Relaxed structures from a DFT study of Pb on Al's site in AlP (F-43m)

They can include metastable forms and reference structures, such as a clean host or a free molecule. Learned potentials proposed many of the starting structures, and made any amorphous part.

A periodic cell (Al26P27Pb, charge -1), relaxed in r2SCAN with forces of up to 0.22 eV/Å left:
54
Lattice="-8.2175 0 8.2175 0 8.2175 8.2175 -8.2175 8.2175 0" pbc="T T T"
Al -2.677 2.685 0.01
Pb -7.867 7.926 0.345
P -4.134 4.155 4.083
P -6.877 6.897 4.072
P -9.624 9.619 4.093
Al -8.207 2.688 5.539
Al -2.755 2.78 5.463
Al -5.507 5.525 5.451
Al -8.243 8.25 5.462
P -6.846 4.145 6.836
P -9.599 6.87 6.837
P -4.126 6.862 6.844
P -12.341 9.621 6.812
P -6.865 9.605 6.847
P -9.606 12.377 6.833
Al -5.442 2.808 8.198
Al -8.224 5.496 8.212
Al -2.791 5.473 8.227
Al -5.491 8.227 8.22
Al -10.972 8.251 8.193
Al -8.237 10.992 8.2
P -9.598 4.142 9.59
P -6.847 6.848 9.592
P -12.362 6.895 9.558
P -9.59 9.606 9.573
P -4.138 9.618 9.586
P -12.307 12.32 9.587
P -6.882 12.402 9.551
P -14.83 9.92 9.818
P -9.876 14.908 9.803
Al -10.983 5.524 10.928
Al -8.217 8.228 10.947
Al -5.515 11.014 10.919
Al -8.236 2.804 10.992
Al -2.824 8.235 10.992
Al -13.648 8.287 11.004
Al -10.948 10.96 10.976
Al -13.696 13.671 10.961
Al -8.283 13.683 10.997
P -9.591 6.861 12.311
P -6.847 9.62 12.296
P -15.069 12.316 12.349
P -12.334 15.052 12.319
P -12.25 9.584 12.403
P -9.569 12.276 12.389
Al -8.21 5.472 13.648
Al -5.442 8.239 13.611
Al -13.679 10.956 13.706
Al -10.961 13.684 13.691
Al -10.882 8.222 13.771
P -14.843 14.906 14.772
P -12.262 12.273 15.081
P -9.489 9.518 15.161
Al -13.652 13.68 16.368

A periodic cell (Al26P27Pb, atomic moments summing to 0.5 μB), relaxed in r2SCAN:
54
Lattice="-8.2175 0 8.2175 0 8.2175 8.2175 -8.2175 8.2175 0" pbc="T T T"
Al -2.759 2.772 0.021
Al -5.475 2.749 2.742
Al -2.775 0.01 2.784
Al -0.01 2.785 2.782
Al -8.208 5.458 2.775
Al -5.439 8.209 2.779
P -4.103 4.118 4.114
P -6.845 6.858 4.114
P -9.585 9.596 4.115
Al -5.433 0.011 5.442
Al -8.193 2.772 5.459
Al -10.95 5.479 5.483
Al -5.471 5.486 5.482
Al -8.215 8.225 5.485
Al -2.752 8.204 5.465
Al -10.949 10.964 5.486
Al -5.474 10.954 5.49
P -12.321 9.597 6.85
P -6.84 4.128 6.854
P -9.584 6.856 6.851
P -4.105 6.855 6.858
P -6.846 9.593 6.858
P -9.581 12.343 6.855
Al -5.435 2.786 8.21
Al -13.661 5.458 8.223
Al -8.21 5.493 8.225
Al -10.95 8.225 8.22
Al -5.473 8.225 8.228
Al -8.211 10.968 8.224
Al -10.978 13.677 8.223
Pb -16.394 8.223 8.259
P -9.582 4.127 9.593
P -12.323 6.857 9.589
P -6.838 6.856 9.597
P -9.578 9.594 9.589
P -4.105 9.598 9.597
P -12.313 12.333 9.602
P -6.843 12.347 9.59
P -14.889 9.78 9.764
P -9.742 14.94 9.752
Al -10.954 5.486 10.962
Al -8.207 8.225 10.961
Al -10.945 10.954 10.962
Al -13.69 13.696 10.965
P -9.578 6.855 12.328
P -12.312 9.596 12.342
P -6.838 9.598 12.329
P -15.054 12.332 12.341
P -9.583 12.326 12.334
P -12.321 15.059 12.332
Al -8.216 5.46 13.674
P -9.714 9.738 14.936
P -14.903 14.942 14.908
P -12.318 12.327 15.068

A periodic cell (Al26P27Pb, charge -1), relaxed in r2SCAN with forces of up to 0.11 eV/Å left:
54
Lattice="-8.2175 0 8.2175 0 8.2175 8.2175 -8.2175 8.2175 0" pbc="T T T"
Al -0.023 2.724 2.739
Al -2.76 5.487 2.728
Al -5.494 8.213 2.748
P -4.128 4.124 4.106
P -6.888 6.844 4.1
P -9.624 9.596 4.117
Al -2.746 2.762 5.491
Al -5.508 5.484 5.478
Al -8.255 8.211 5.478
Al -2.756 8.202 5.486
Al -5.49 10.925 5.48
P -6.864 4.105 6.843
P -9.613 6.83 6.849
P -12.341 9.601 6.832
P -4.129 6.835 6.861
P -6.876 9.575 6.858
P -9.601 12.366 6.86
Al -5.495 2.734 8.218
Al -8.238 5.46 8.223
Al -10.984 8.212 8.204
Al -5.496 8.207 8.234
Al -2.743 10.922 8.221
Al -8.241 10.964 8.22
Al -11.03 13.653 8.262
Pb -8.173 16.181 8.268
P -9.615 4.101 9.594
P -12.361 6.844 9.571
P -6.861 6.827 9.597
P -9.601 9.572 9.583
P -4.141 9.597 9.603
P -12.363 12.276 9.594
P -6.878 12.368 9.57
P -14.97 9.712 9.698
P -9.896 14.866 9.859
Al -5.514 10.982 10.942
Al -8.224 8.206 10.963
Al -2.821 8.218 11.015
Al -10.976 10.927 10.967
Al -13.707 13.66 10.974
Al -8.281 13.656 10.999
P -9.598 6.836 12.331
P -12.338 9.548 12.335
P -6.856 9.598 12.317
P -15.089 12.266 12.311
P -12.344 15.041 12.33
P -9.597 12.27 12.354
Al -5.441 8.222 13.635
Al -16.418 13.648 13.643
Al -8.236 10.927 13.714
Al -10.982 13.66 13.69
P -14.803 14.851 14.762
P -9.67 9.638 15.003
P -12.314 12.265 15.073
Al -13.668 13.654 16.386

A periodic cell (Al63P64Pb, charge +1), relaxed in r2SCAN:
128
Lattice="-10.9567 0 10.9567 0 10.9567 10.9567 -10.9567 10.9567 0" pbc="T T T"
Al -2.788 2.789 0.02
Al -5.479 5.48 0.006
Al -8.174 8.175 0.026
Al -5.483 2.742 2.741
Al -8.212 5.469 2.744
Al -2.744 5.48 2.745
Al -5.471 8.208 2.748
Al -2.78 0.02 2.781
Al -0.021 2.787 2.788
Al -10.928 8.175 2.783
Al -8.167 10.928 2.789
P -4.108 4.104 4.109
P -6.846 6.842 4.11
P -9.585 9.587 4.12
P -12.323 12.325 4.115
Al -5.478 0.01 5.478
Al -8.213 2.742 5.472
Al -10.949 5.48 5.477
Al -5.477 5.471 5.479
Al -0.008 5.48 5.479
Al -13.694 8.222 5.484
Al -8.208 8.209 5.485
Al -2.747 8.209 5.472
Al -10.954 10.957 5.493
Al -5.478 10.951 5.478
Al -13.698 13.698 5.485
Al -8.217 13.7 5.489
P -6.847 4.105 6.848
P -9.584 6.848 6.849
P -4.109 6.843 6.848
P -6.847 9.588 6.848
P -12.324 15.064 6.85
P -12.325 9.588 6.851
P -15.062 12.327 6.85
P -9.584 12.328 6.851
Al -8.177 0.021 8.177
Al -5.471 2.742 8.215
Al -10.935 2.788 8.168
Al -13.697 5.492 8.214
Al -8.211 5.48 8.212
Al -2.743 5.469 8.213
Al -16.43 8.222 8.218
Al -10.953 8.218 8.219
Al -5.483 8.21 8.21
Al -0.026 8.174 8.174
Al -2.79 10.929 8.166
Al -13.693 10.957 8.221
Al -8.217 10.954 8.219
Al -10.957 13.693 8.221
Al -5.49 13.7 8.215
Al -8.22 16.433 8.22
P -9.588 4.115 9.588
P -6.848 6.849 9.585
P -12.326 6.852 9.586
P -15.063 9.588 9.588
P -9.586 9.588 9.587
P -4.117 9.588 9.586
P -17.799 12.326 9.589
P -12.325 12.326 9.588
P -6.849 12.328 9.585
P -15.064 15.065 9.589
P -9.586 15.065 9.587
P -12.326 17.798 9.588
Al -8.17 2.785 10.937
Al -2.781 8.175 10.933
Pb -10.958 0.023 10.954
Al -10.956 5.491 10.956
Al -5.477 5.48 10.95
Al -13.694 8.218 10.959
Al -8.218 8.218 10.954
Al -16.422 10.957 10.958
Al -10.956 10.955 10.957
Al -5.491 10.957 10.955
Al -13.693 13.693 10.956
Al -8.219 13.693 10.957
Al -10.956 16.423 10.957
P -12.325 4.116 12.324
P -15.064 6.848 12.328
P -9.586 6.852 12.326
P -17.794 9.586 12.328
P -12.326 9.588 12.326
P -6.85 9.587 12.325
P -15.063 12.328 12.328
P -9.587 12.327 12.325
P -4.113 12.325 12.323
P -17.79 15.083 12.335
P -12.327 15.065 12.327
P -6.848 15.065 12.324
P -15.077 17.795 12.331
P -9.586 17.797 12.326
P -12.431 20.432 12.434
P -20.419 12.444 12.453
Al -8.216 5.491 13.697
Al -10.959 8.218 13.694
Al -5.483 8.222 13.695
Al -13.695 10.954 13.695
Al -8.219 10.958 13.693
Al -16.425 13.699 13.696
Al -10.956 13.694 13.693
Al -13.694 16.432 13.694
P -12.329 6.849 15.064
P -15.066 9.587 15.066
P -9.588 9.588 15.062
P -17.79 12.339 15.08
P -12.328 12.329 15.062
P -6.849 12.328 15.062
P -20.534 15.084 15.081
P -15.066 15.074 15.064
P -9.589 15.065 15.064
P -17.804 17.813 15.066
P -12.331 17.796 15.077
P -15.078 20.543 15.078
Al -8.219 8.222 16.429
Al -10.958 10.957 16.421
Al -13.697 13.7 16.422
Al -16.435 16.442 16.434
P -12.327 9.587 17.794
P -15.081 12.341 17.789
P -9.589 12.326 17.798
P -17.806 15.075 17.804
P -12.336 15.083 17.788
P -20.539 17.795 17.791
P -15.067 17.813 17.803
P -17.793 20.543 17.792
P -12.454 12.448 20.415
P -20.437 20.431 20.437
P -15.081 15.084 20.532
P -17.793 17.796 20.538

A periodic cell (Al63P64Pb, atomic moments summing to 0.5 μB), relaxed in r2SCAN:
128
Lattice="-10.9567 0 10.9567 0 10.9567 10.9567 -10.9567 10.9567 0" pbc="T T T"
Al -2.776 2.778 0.008
Al -5.475 5.473 0
Al -5.483 2.743 2.742
Al -8.218 5.479 2.739
Al -2.742 5.484 2.743
Al -2.791 0.004 2.79
Al -0.005 2.784 2.782
Al -10.959 8.175 2.784
Al -8.178 10.953 2.779
P -4.111 4.113 4.11
P -6.849 6.851 4.108
P -9.591 9.589 4.112
P -12.33 12.33 4.112
Al -5.478 0 5.479
Al -8.214 2.743 5.473
Al -2.743 2.742 5.483
Al -10.955 5.473 5.482
Al -5.478 5.482 5.478
Al -8.217 8.217 5.481
Al -2.74 8.216 5.475
Al -10.962 10.957 5.483
Al -5.476 10.955 5.481
Al -8.215 13.695 5.487
Al -10.955 16.43 5.479
P -6.846 4.113 6.846
P -9.586 6.848 6.846
P -4.107 6.85 6.849
P -12.33 9.584 6.849
P -6.846 9.588 6.847
P -15.067 12.329 6.846
P -12.327 15.068 6.847
P -9.589 12.325 6.85
Al -8.167 0.004 8.166
Al -5.474 2.743 8.214
Al -10.948 2.778 8.18
Al -8.214 5.484 8.215
Al -10.957 8.215 8.217
Al -5.482 8.216 8.217
Al -2.772 10.949 8.185
Al -13.698 10.956 8.215
Al -8.217 10.954 8.218
Al -10.959 13.695 8.218
Al -5.48 13.692 8.219
Al -13.697 16.431 8.217
Al -8.218 16.429 8.218
P -9.584 4.117 9.586
P -12.329 6.847 9.585
P -6.843 6.846 9.589
P -15.065 9.585 9.584
P -9.586 9.585 9.588
P -4.112 9.585 9.589
P -17.802 12.33 9.584
P -12.327 12.324 9.587
P -6.85 12.325 9.589
P -15.066 15.068 9.588
P -9.589 15.064 9.588
P -12.328 17.808 9.586
Al -8.174 2.784 10.953
Al -10.956 5.483 10.957
Al -19.129 8.175 10.954
Al -13.697 8.215 10.956
Al -8.215 8.214 10.958
Al -2.784 8.175 10.959
Al -16.431 10.957 10.951
Al -10.956 10.955 10.957
Al -5.482 10.956 10.961
Al -13.696 13.696 10.955
Al -8.217 13.696 10.959
Al -16.435 16.431 10.959
Al -10.958 16.435 10.955
Pb -10.951 21.89 10.963
P -12.328 4.117 12.329
P -15.068 6.848 12.326
P -9.585 6.847 12.329
P -17.803 9.589 12.323
P -12.326 9.585 12.327
P -6.848 9.584 12.329
P -15.064 12.325 12.325
P -9.586 12.325 12.328
P -4.114 12.329 12.329
P -17.782 15.084 12.336
P -12.325 15.065 12.324
P -6.848 15.069 12.327
P -15.086 17.78 12.33
P -9.589 17.808 12.324
P -20.385 12.495 12.486
P -12.505 20.382 12.502
Al -16.433 8.218 13.696
Al -10.956 8.213 13.698
Al -13.696 10.954 13.696
Al -8.215 10.955 13.698
Al -16.427 13.695 13.7
Al -10.955 13.696 13.696
Al -19.17 16.437 13.701
Al -13.696 16.429 13.697
Al -16.435 19.169 13.699
P -12.325 6.846 15.071
P -15.067 9.588 15.067
P -9.585 9.584 15.066
P -17.783 12.331 15.088
P -12.325 12.325 15.064
P -6.846 12.328 15.067
P -20.535 15.084 15.089
P -15.06 15.063 15.067
P -9.586 15.069 15.065
P -17.802 17.805 15.069
P -12.329 17.779 15.089
P -15.089 20.538 15.09
Al -10.953 10.956 16.431
Al -13.695 13.692 16.434
Al -16.435 16.429 16.436
Al -19.172 19.169 16.435
Al -13.699 19.169 16.437
P -12.324 9.586 17.801
P -15.08 12.326 17.79
P -9.584 12.329 17.799
P -17.803 15.063 17.81
P -12.33 15.08 17.788
P -20.541 17.78 17.784
P -15.066 17.801 17.804
P -17.781 20.538 17.781
Al -10.956 8.175 19.13
Al -13.698 16.434 19.172
Al -16.433 19.169 19.171
P -12.473 12.481 20.396
P -20.369 20.383 20.365
P -15.082 15.08 20.54
P -17.782 17.779 20.54

A periodic cell (Al26P27Pb, charge +1), relaxed in r2SCAN:
54
Lattice="-8.2175 0 8.2175 0 8.2175 8.2175 -8.2175 8.2175 0" pbc="T T T"
Al -2.788 2.78 0.015
Al -5.457 5.445 0.039
Al -2.732 5.462 2.735
Al -2.771 0.003 2.775
Al -5.463 2.722 2.754
Al -0.015 2.776 2.787
Al -8.177 5.446 2.761
Al -5.438 8.167 2.781
P -4.111 4.118 4.11
P -6.847 6.843 4.125
P -9.587 9.584 4.107
Al -5.445 0.003 5.446
Al -8.2 2.78 5.429
Al -2.784 8.171 5.433
Al -2.754 2.726 5.467
Al -0.034 5.443 5.457
Al -10.951 5.483 5.484
Al -5.483 5.463 5.49
Al -8.22 8.217 5.485
Al -5.491 10.948 5.49
P -9.588 6.854 6.848
P -9.598 12.305 6.839
P -6.86 4.103 6.86
P -4.118 6.847 6.852
P -12.332 9.582 6.851
P -6.853 9.587 6.852
Pb -8.225 0.054 8.211
Al -5.433 2.776 8.205
Al -2.761 5.444 8.185
Al -8.219 5.489 8.219
Al -10.952 8.217 8.217
Al -5.485 8.217 8.22
Al -8.218 10.951 8.218
P -9.577 4.103 9.578
P -12.314 6.843 9.588
P -6.849 6.854 9.588
P -9.584 9.587 9.583
P -4.102 9.581 9.585
P -12.312 12.341 9.599
P -6.837 12.302 9.599
P -14.927 9.7 9.729
P -9.669 14.96 9.676
Al -10.946 10.947 10.945
Al -5.484 5.482 10.951
Al -8.216 8.218 10.951
P -9.585 6.845 12.315
P -12.331 9.602 12.323
P -6.85 9.581 12.331
P -15.053 12.341 12.342
P -9.599 12.344 12.307
P -12.327 15.049 12.327
P -9.734 9.714 14.915
P -14.98 14.961 14.982
P -12.346 12.344 15.054

A periodic cell (Al26P27Pb, charge -1), relaxed in HSE06 with forces of up to 0.11 eV/Å left:
54
Lattice="-8.2175 0 8.2175 0 8.2175 8.2175 -8.2175 8.2175 0" pbc="T T T"
Pb -7.879 7.925 0.335
P -4.133 4.149 4.085
P -6.879 6.896 4.074
P -9.62 9.617 4.097
Al -8.218 2.681 5.546
Al -2.748 2.781 5.467
Al -5.503 5.525 5.45
Al -8.243 8.247 5.469
P -6.851 4.145 6.828
P -9.599 6.86 6.838
P -4.122 6.869 6.84
P -12.334 9.621 6.814
P -6.858 9.604 6.846
P -9.598 12.378 6.839
Al -10.887 2.678 8.216
Al -5.444 2.811 8.193
Al -8.22 5.494 8.215
Al -2.797 5.47 8.226
Al -10.966 8.249 8.193
Al -5.485 8.229 8.221
Al -8.233 10.986 8.202
P -9.607 4.143 9.583
P -12.359 6.893 9.555
P -6.843 6.851 9.592
P -9.589 9.605 9.579
P -4.135 9.627 9.582
P -12.31 12.317 9.59
P -6.883 12.401 9.55
P -14.839 9.916 9.809
P -9.887 14.911 9.806
Al -10.984 5.524 10.933
Al -5.517 11.013 10.919
Al -8.241 2.807 10.989
Al -8.214 8.229 10.95
Al -2.829 8.242 10.995
Al -13.654 8.282 10.997
Al -10.947 10.962 10.981
Al -13.696 13.671 10.962
Al -8.283 13.687 10.991
P -9.595 6.869 12.315
P -6.853 9.627 12.3
P -15.068 12.312 12.348
P -12.334 15.052 12.319
P -12.258 9.58 12.396
P -9.56 12.28 12.389
Al -8.211 5.47 13.642
Al -5.438 8.246 13.607
Al -13.673 10.959 13.709
Al -10.963 13.68 13.689
Al -10.882 8.234 13.771
P -14.842 14.911 14.764
P -12.261 12.277 15.091
P -9.474 9.496 15.175
Al -13.659 13.685 16.368

A periodic cell (Al26P27Pb, net moment 1 μB), relaxed in HSE06 with forces of up to 0.11 eV/Å left:
54
Lattice="-8.2175 0 8.2175 0 8.2175 8.2175 -8.2175 8.2175 0" pbc="T T T"
Al -2.762 2.763 0.013
Al -5.481 2.751 2.737
Al -2.781 0.003 2.779
Al -0.013 2.77 2.769
Al -8.22 5.454 2.773
Al -5.454 8.21 2.768
P -4.115 4.127 4.111
P -6.856 6.857 4.11
P -9.598 9.596 4.112
Al -5.439 0.003 5.438
Al -8.206 2.764 5.458
Al -2.741 2.752 5.48
Al -10.955 5.473 5.481
Al -5.484 5.489 5.483
Al -8.226 8.224 5.482
Al -2.76 8.205 5.46
Al -5.48 10.95 5.483
P -9.594 6.855 6.849
P -12.33 9.599 6.842
P -6.85 4.121 6.852
P -4.113 6.855 6.856
P -6.854 9.593 6.854
P -9.59 12.345 6.851
Al -5.452 2.772 8.212
Al -13.663 5.449 8.215
Al -8.22 5.488 8.22
Al -2.776 5.453 8.223
Al -10.961 8.226 8.215
Al -5.483 8.223 8.226
Al -8.221 10.967 8.219
Pb -8.199 16.405 8.227
P -9.59 4.121 9.589
P -12.331 6.855 9.582
P -6.848 6.853 9.594
P -9.587 9.594 9.585
P -4.113 9.595 9.594
P -12.328 12.323 9.596
P -6.852 12.344 9.585
P -14.923 9.747 9.736
P -9.756 14.926 9.753
Al -10.96 5.486 10.956
Al -8.215 8.225 10.958
Al -10.955 10.951 10.96
Al -13.697 13.692 10.96
P -9.584 6.853 12.325
P -12.323 9.587 12.333
P -6.841 9.596 12.325
P -15.061 12.32 12.326
P -9.588 12.32 12.333
P -12.325 15.054 12.328
Al -8.218 5.449 13.661
P -9.719 9.728 14.935
P -14.898 14.918 14.892
P -12.321 12.318 15.064

A periodic cell (Al26P27Pb, charge -1), relaxed in DD-RSH-CAM with forces of up to 0.11 eV/Å left:
54
Lattice="-8.2175 0 8.2175 0 8.2175 8.2175 -8.2175 8.2175 0" pbc="T T T"
Pb -7.87 7.917 0.344
P -4.133 4.149 4.085
P -6.88 6.896 4.074
P -9.621 9.616 4.097
Al -8.219 2.681 5.546
Al -2.748 2.781 5.467
Al -5.504 5.526 5.45
Al -8.243 8.247 5.47
P -6.852 4.145 6.827
P -9.599 6.859 6.837
P -4.122 6.87 6.839
P -12.334 9.62 6.814
P -6.857 9.604 6.847
P -9.598 12.378 6.84
Al -10.887 2.678 8.215
Al -5.443 2.812 8.191
Al -8.22 5.495 8.215
Al -2.798 5.47 8.224
Al -10.965 8.249 8.193
Al -5.486 8.229 8.222
Al -8.233 10.985 8.203
P -6.884 12.401 9.55
P -9.607 4.144 9.583
P -12.358 6.894 9.554
P -6.843 6.851 9.593
P -9.589 9.605 9.58
P -4.135 9.628 9.581
P -12.31 12.316 9.589
P -14.839 9.917 9.809
P -9.886 14.913 9.805
Al -10.984 5.524 10.933
Al -5.517 11.012 10.918
Al -8.243 2.808 10.989
Al -8.214 8.229 10.95
Al -2.831 8.244 10.995
Al -13.655 8.279 10.996
Al -10.946 10.962 10.981
Al -13.696 13.669 10.962
Al -8.281 13.688 10.99
P -9.595 6.87 12.315
P -6.854 9.628 12.3
P -15.068 12.311 12.349
P -12.335 15.053 12.319
P -12.26 9.581 12.394
P -9.56 12.281 12.388
Al -8.213 5.47 13.641
Al -5.438 8.248 13.605
Al -13.672 10.959 13.709
Al -10.963 13.68 13.689
Al -10.883 8.235 13.771
P -14.844 14.914 14.764
P -12.262 12.279 15.092
P -9.471 9.493 15.178
Al -13.66 13.686 16.37

A periodic cell (Al26P27Pb, net moment 1 μB), relaxed in DD-RSH-CAM with forces of up to 0.11 eV/Å left:
54
Lattice="-8.2175 0 8.2175 0 8.2175 8.2175 -8.2175 8.2175 0" pbc="T T T"
Al -2.762 2.763 0.013
Al -5.481 2.751 2.737
Al -2.781 0.003 2.779
Al -0.013 2.77 2.769
Al -8.22 5.454 2.773
Al -5.454 8.21 2.768
P -4.115 4.127 4.111
P -6.856 6.857 4.11
P -9.598 9.596 4.112
Al -5.439 0.003 5.438
Al -8.206 2.764 5.458
Al -2.741 2.752 5.48
Al -10.955 5.473 5.481
Al -5.484 5.489 5.483
Al -8.226 8.224 5.482
Al -2.76 8.205 5.46
Al -5.48 10.95 5.483
P -9.594 6.855 6.849
P -12.33 9.599 6.842
P -6.85 4.121 6.852
P -4.113 6.855 6.856
P -6.854 9.593 6.854
P -9.59 12.345 6.851
Al -5.452 2.772 8.212
Al -13.663 5.449 8.215
Al -8.22 5.488 8.22
Al -2.776 5.453 8.223
Al -10.961 8.226 8.215
Al -5.483 8.223 8.226
Al -8.221 10.967 8.219
Pb -8.199 16.405 8.227
P -9.59 4.121 9.589
P -12.331 6.855 9.582
P -6.848 6.853 9.594
P -9.587 9.594 9.585
P -4.113 9.595 9.594
P -12.328 12.323 9.596
P -6.852 12.344 9.585
P -14.923 9.747 9.736
P -9.756 14.926 9.753
Al -10.96 5.486 10.956
Al -8.215 8.225 10.958
Al -10.955 10.951 10.96
Al -13.697 13.692 10.96
P -9.584 6.853 12.325
P -12.323 9.587 12.333
P -6.841 9.596 12.325
P -15.061 12.32 12.326
P -9.588 12.32 12.333
P -12.325 15.054 12.328
Al -8.218 5.449 13.661
P -9.719 9.728 14.935
P -14.898 14.918 14.892
P -12.321 12.318 15.064

A periodic cell (Al26P27Pb, charge +1), relaxed in HSE06:
54
Lattice="-8.2175 0 8.2175 0 8.2175 8.2175 -8.2175 8.2175 0" pbc="T T T"
Al -2.786 2.779 0.016
Al -5.456 5.445 0.037
Al -2.733 5.461 2.736
Al -2.769 0.003 2.772
Al -5.465 2.723 2.751
Al -0.016 2.775 2.785
Al -8.179 5.445 2.763
Al -5.438 8.168 2.781
P -4.111 4.115 4.11
P -6.848 6.844 4.124
P -9.586 9.582 4.106
Al -5.449 0.005 5.45
Al -8.199 2.778 5.432
Al -2.784 8.171 5.433
Al -2.751 2.726 5.468
Al -0.034 5.444 5.456
Al -10.952 5.484 5.484
Al -5.482 5.464 5.489
Al -8.219 8.217 5.486
Al -5.489 10.949 5.488
P -9.588 6.854 6.849
P -9.597 12.307 6.841
P -6.858 4.103 6.859
P -4.118 6.846 6.852
P -12.331 9.583 6.85
P -6.853 9.589 6.852
Pb -8.224 0.057 8.21
Al -5.436 2.773 8.204
Al -2.761 5.444 8.188
Al -8.218 5.488 8.218
Al -10.952 8.217 8.217
Al -5.485 8.217 8.219
Al -8.218 10.951 8.219
P -9.578 4.103 9.577
P -12.314 6.843 9.588
P -6.849 6.854 9.587
P -9.586 9.588 9.584
P -4.103 9.58 9.585
P -12.315 12.339 9.598
P -6.839 12.305 9.597
P -14.936 9.693 9.722
P -9.661 14.966 9.669
Al -10.947 10.949 10.946
Al -5.484 5.483 10.951
Al -8.218 8.217 10.95
P -9.586 6.845 12.315
P -12.329 9.602 12.323
P -6.85 9.581 12.329
P -15.055 12.341 12.34
P -9.599 12.342 12.312
P -12.329 15.052 12.328
P -9.728 9.706 14.923
P -14.986 14.965 14.988
P -12.344 12.343 15.054

A periodic cell (Al26P27Pb, charge +1), relaxed in DD-RSH-CAM:
54
Lattice="-8.2175 0 8.2175 0 8.2175 8.2175 -8.2175 8.2175 0" pbc="T T T"
Al -2.786 2.779 0.015
Al -5.456 5.445 0.037
Al -2.733 5.461 2.736
Al -2.769 0.002 2.772
Al -5.465 2.723 2.751
Al -0.016 2.775 2.785
Al -8.179 5.445 2.763
Al -5.438 8.168 2.782
P -4.111 4.115 4.11
P -6.848 6.844 4.124
P -9.586 9.582 4.106
Al -5.448 0.004 5.45
Al -8.199 2.778 5.432
Al -2.784 8.171 5.433
Al -2.751 2.726 5.468
Al -0.034 5.443 5.456
Al -10.952 5.484 5.484
Al -5.482 5.463 5.489
Al -8.219 8.217 5.486
Al -5.489 10.948 5.488
P -9.588 6.854 6.849
P -9.597 12.308 6.841
P -6.858 4.104 6.859
P -4.118 6.846 6.852
P -12.331 9.584 6.85
P -6.853 9.589 6.852
Pb -8.225 0.058 8.21
Al -5.436 2.773 8.205
Al -2.761 5.444 8.188
Al -8.218 5.488 8.218
Al -10.952 8.216 8.217
Al -5.485 8.217 8.219
Al -8.218 10.95 8.219
P -9.578 4.103 9.577
P -12.314 6.843 9.588
P -6.849 6.854 9.587
P -9.585 9.588 9.583
P -4.103 9.58 9.585
P -12.315 12.34 9.598
P -6.838 12.306 9.597
P -14.934 9.695 9.724
P -9.663 14.965 9.671
Al -10.947 10.949 10.946
Al -5.484 5.483 10.951
Al -8.217 8.217 10.95
P -9.586 6.845 12.315
P -12.329 9.602 12.323
P -6.85 9.582 12.329
P -15.055 12.341 12.34
P -9.599 12.343 12.312
P -12.329 15.053 12.328
P -9.73 9.709 14.92
P -14.984 14.963 14.986
P -12.344 12.344 15.053
